vdW-DF-cx run on (100)-oriented Ga3PAs2 surface in C2, No. 5, 5.9 Å thick film (remark: doubtful: it includes the strain energy of another functional's geometry) finished: γ_surf = 0.90 J m-2
r²SCAN run on Y2Sc4P2As3Sb in Cm finished: vt (polycrystal) = 3.401 km s⁻¹, elastic-constant Debye temperature TD = 399.3 K
r²SCAN run on (10-10)-oriented SrSn2Se3 surface in P-3m1, No. 164, 7.4 Å thick film finished: EA = 4.35 eV
HSE06 run on (100)-oriented Sr2Zn3As2O2 surface in I4/mmm, No. 139, 8.1 Å thick film finished: γ_surf = 0.88 J m-2
r²SCAN run on RuRhNiAl3 in P4mm, No. 99 finished: ΔEf = -0.89 eV per atom
r²SCAN run on 2H-GaP finished: unit-cell edge length a = 3.842 Å, c-axis lattice parameter = 6.337 Å; vs expt.: GaP (P63mc): a = 3.842, c = 6.335 Å (nanostructure, synchrotron X-ray diffraction)
N12 run on Mo3SnS7Te in P3m1, No. 156, Sc_Mo (site 1 of 3), site fraction 1/9 finished: N(E) within ~0.4 eV of EF = 0.191 states/eV per atom
HSEsol run on FrLi2As, thin (010)-oriented layer, ca. 14 Å thick, in the ordered crystal's own setting, outermost Li sites occupied by Ag finished: calculated electronic band gap = 0.99 eV